Computed values

formula & symmetry & case & functional & remark & result & measured \\
\hline
Ta$_4$VC$_5$ & Immm & - & GGA-PBEsol & - & calculated energy band gap 0.00 eV & - \\
Mg$_3$Au & - & (0001) surface slab, thickness t ≈ 8 Å & GGA-PBEsol & - & unit cell dimension a 4.646 Å; mean nearest-neighbour distance 2.753 Å; separation of the outermost nuclei along the surface normal 6.920 Å & - \\
YScAl2N4 & R-3m & (11-20) surface, 7.8 Å film & GGA-PBE & doubtful: it includes the strain energy of another functional's geometry & surface energy γ 2.14 J m⁻² & - \\
Ba$_2$BiSb$_2$ & Immm & - & GGA-PBEsol & - & unit cell dimension a 4.778 Å; b-axis lattice constant 7.501 Å; c lattice constant 9.987 Å; mass per unit volume 6.747 g cm⁻³; mean nearest-neighbour distance 3.310 Å; shortest interatomic distance 3.065 Å & a = 4.803, b = 7.688, c = 9.9 Å (293 K, diffraction, on the paper's own axes) \\
Ni$_2$CuSn & Cmcm & - & MACE-MPA-0 (machine-learned potential) & without LO-TO splitting & ω$_{max}$(Γ) 230 cm-1 & - \\
WMoS2Se2 & P3m1 & neutral S-on-W antisite, 24-atom cell & HSE & doubtful: the step to a band edge, which was taken from another method's bands, may not hold here & calculated energy gap between occupied and unoccupied states 0.000 eV & - \\
Mg$_3$SSe$_2$ & Imm2 & - & GGA-PBEsol & - & unit cell dimension a 4.129 Å; b-axis lattice constant 12.40 Å; c lattice constant 5.833 Å & - \\
δ-WN & - & Ta-for-W substitution, 1-in-18 replacement & GGA-PBE & - & substitution energy -2.16 eV & - \\
Sr$_4$AlGaTa$_2$O$_{12}$ & P4/m & - & SevenNet-l3i5 (machine-learned potential) & - & volume 12.5 Å³/atom & - \\
TiTaSi2 & P-6m2 & (010) surface, 8.7 Å film & vdW-DF-cx & doubtful: it includes the strain energy of another functional's geometry & surface energy γ 2.35 J m⁻² & - \\
InTiF$_4$ & P$\bar{4}$3m & Hg-for-In substitution, 1-in-4 replacement & GGA-PBEsol & doubtful & mean dopant–neighbour distance over the 4 closest atoms 3.127 Å & - \\
B20 MnSi (001) surface & - & 9.0-Å-thick slab & GGA-PBE & doubtful: it includes the strain energy of another functional's geometry & surface energy γ 2.06 J m⁻² & - \\
monoclinic Ga2S3 & Cc & neutral Li interstitial, 30-atom cell, Ga-rich & GGA-PBE & - & defect formation enthalpy ΔH$_f$ -0.80 eV & - \\
rock-salt YSb & Fm-3m & (001) surface, 9.2 Å film & GGA-PBEsol & - & density of states N(E) averaged over approximately E$_F$ ± 0.2 eV 0.145 states/eV per atom & - \\
CoCuAl$_2$ & - & (110) surface slab, thickness t ≈ 10 Å & r²SCAN & - & calculated energy band gap 0.00 eV & - \\
CdZnSeTe & P3m1 & neutral Zn-site vacancy, 36 atoms per supercell, pure elements as reference & PET-MAD-S 1.6 (machine-learned potential) & - & defect formation enthalpy ΔH$_f$ 2.77 eV & - \\
TiPdSi$_2$ & Pmn2$_1$ & - & GGA-PBE & - & unit cell dimension a 3.921 Å; b-axis lattice constant 5.875 Å; c lattice constant 5.087 Å; mass per unit volume 5.964 g cm⁻³; mean nearest-neighbour distance 2.553 Å; shortest interatomic distance 2.531 Å & - \\
WMoGeSi$_3$ (110) surface & P4mm & 6.9-Å-thick slab & GGA-PBE & - & density of states N(E) averaged over approximately E$_F$ ± 0.2 eV 0.679 states/eV per atom & - \\
TiZr3SSe7 & P3m1 & neutral Se vacancy (site 3 of 7), 36-atom cell & PBE+D3(BJ) & - & average nearest-neighbor outward relaxation at the defect site 0.263 Å; maximum change in position of a host atom 0.285 Å & - \\
ThCr2Si2-type LaCo2P2 & I4/mmm & - & GGA-PBEsol & - & density of states N(E) averaged over approximately E$_F$ ± 0.2 eV 0.740 states/eV per atom; spin polarization near E$_F$ 35.77 %; highest spin magnetic moment among all atomic sites 0.392 μB & ordered moment = 0.4 μB (tetragonal, for Co) \\
In$_2$SeS & R3m & - & PBE+D3(BJ) & without LO-TO splitting & ω$_{max}$(Γ) 264 cm-1 & - \\
Rb$_2$LiRhCl$_6$ (10$\bar{1}$0) surface & P$\bar{3}$m1 & 6.0-Å-thick slab & PBE0@PBE & - & VBM depth below vacuum 6.74 eV & - \\
InBTeF$_4$ (110) surface & F$\bar{4}$3m & 13.6-Å-thick slab & GGA-PBE & doubtful: the cells may differ in a second way, such as a distortion that only some of them made, so their differences needn't come from the stated change & density of states N(E) averaged over approximately E$_F$ ± 0.2 eV 0.158 states/eV per atom & - \\
Ni7Si4 & P-6m2 & - & revPBE & doubtful: it includes the strain energy of another functional's geometry & heat of formation -0.44 eV per atom & - \\
PbSnI$_4$ & P2/m & free-standing 2D crystal, 2L & HSE06@PBE & - & conduction band minimum below the vacuum level 3.54 eV & - \\
In4 S2 Se1 Te1 & P3m1, No. 156 & neutral vacant Te site, 32-atom cell & PBE0@PBE & - & calculated width of the largest electronic gap close to E$_F$ 1.523 eV; calculated energy gap between occupied and unoccupied states 1.523 eV & - \\
TiS2 & P-3m1 & sheet, 4 layers & LDA & - & density of states N(E) averaged over approximately E$_F$ ± 0.2 eV 0.193 states/eV per atom & - \\
CoPd$_3$Ag$_5$Sn$_3$ & P3m1 & - & GGA-PBEsol & - & density of states N(E) averaged over approximately E$_F$ ± 0.4 eV 0.571 states/eV per atom; spin polarization near E$_F$ -44.30 %; highest spin magnetic moment among all atomic sites 1.661 μB & - \\
CuBiOTe & P4/nmm & (100) surface, 10.0 Å film & PBE+rVV10L & - & workfunction 3.86 eV & - \\
InAlSb$_2$ & I$\bar{4}$2d & neutral antisite In on the Sb sublattice, 32-site supercell & GGA-PBEsol & - & average nearest-neighbor outward relaxation at the defect site 0.019 Å; maximum change in position of a host atom 0.146 Å & - \\
Sn3Si4Ge7 & R3m & - & PET-OMat-S (machine-learned potential) & - & incompressibility 55 GPa & - \\
Co2NiSi6 & P-3m1 & - & GGA-PBE & - & density of states N(E) averaged over approximately E$_F$ ± 0.2 eV 0.239 states/eV per atom & - \\